DFT results

When GaAlPSb [Pmm2] is calculated with PBEsol, the volume is 24 Å³ per atom.

We ran optB88-vdW on Al1 C1 Zn1 [F-43m] and found that its volume is 12 Å³ per atom.

When Rb4VS4 [P-43m] (+2% biaxial strain in the (110) plane) is calculated with MACE-MPA-0 (machine-learned potential), the volume is 33 Å³ per atom.

Experimentally, CuGaSe2 (I-42d) has a volume of 21.76 Å³/atom (293 K, diffraction). We ran PBEsol on chalcopyrite CuGaSe2 [I-42d] and found that its volume is 22 Å³ per atom.

When C4 Cr1 Ge1 Ti6 [P-6m2] is calculated with PET-OMat-S (machine-learned potential), the volume is 12 Å³ per atom.

When Mo1 Se2 Te2 Ti1 [Pm] (P = 1.5 GPa) is calculated with LDA, the volume is 22 Å³ per atom.

Experimentally, Hf2 Pd1 (I4/mmm) has a volume of 19.48 Å³/atom (diffraction). When Hf2 Pd1 [I4/mmm] is calculated with PBE, the volume is 20 Å³ per atom.

When As1 B2 N1 [Cmm2] is calculated with GFN1-xTB (tight binding), the volume is 13 Å³ per atom.

When SiC (P63mc) is measured, the volume is 10.34 Å³/atom (diffraction). We ran EDIP (force field) on wurtzite silicon carbide (wurtzite input cell) and found that its volume is 10 Å³ per atom.

When C1 Na6 Se1 [P-6m2] is calculated with MACE-MPA-0 (machine-learned potential), the volume is 23 Å³ per atom.

When Mg1 O4 Zn3 [Cm] (biaxially strained by -4.5% in the (100) plane) is calculated with PBE, the volume is 12 Å³ per atom.

When Ge4 Si1 Sn3 [P3m1] is calculated with PBE+D3(BJ), the volume is 27 Å³ per atom.

Experiment gives SnO2 (P42/mnm) a volume of 11.97 Å³/atom (diffraction). When SnO<sub>2</sub> (tin dioxide) [C222<sub>1</sub>] is calculated with PBE, the volume is 24 Å³ per atom.

When Ag1 Ga1 Ni8 Zr2 [R3m] (biaxially strained by -1% in the (0001) plane) is calculated with PBE, the volume is 13 Å³ per atom.

In experiments on unstrained NiZn (Pm-3m), the volume is 12.30 Å³/atom (diffraction). When beta-NiZn [Pm-3m] (-2.4% strain applied along the [001] axis) is calculated with MACE-MPA-0 (machine-learned potential), the volume is 12 Å³ per atom.

When Hf4 N5 Zr1 [I4/mmm] (biaxially strained by -2% in the (001) plane) is calculated with r2SCAN, the volume is 11 Å³ per atom.

When Hf1 N4 Nb1 Ti2 [Pmm2] (P = 6 GPa) is calculated with PBE, the volume is 10 Å³ per atom.

When SnHgSeTe [Pmm2] (+3% uniaxial strain along [010]) is calculated with r2SCAN, the volume is 29 Å³ per atom.

We ran PBEsol on Ag1 Cu2 Ni1 [P2<sub>1</sub>/m] and found that its volume is 13 Å³ per atom.

When In2 Li4 Pb1 Sn1 [R-3m] is calculated with SevenNet-l3i5 (machine-learned potential), the volume is 21 Å³ per atom.

We ran optB88-vdW on N2 Nb1 V1 [P-6m2] and found that its volume is 10 Å³ per atom.

As measured, Co (Fm-3m) has a volume of 11.13 Å³/atom (diffraction). When Co [Fm-3m] is calculated with AM05, the volume is 10 Å³ per atom.

We ran PBE on Fe3Ni2 [P4/mmm] and found that its volume is 11 Å³ per atom.

When Pd1 S1 Se1 [P2<sub>1</sub>/c] (-0.5% strain applied along the [001] axis) is calculated with r2SCAN+rVV10, the volume is 20 Å³ per atom.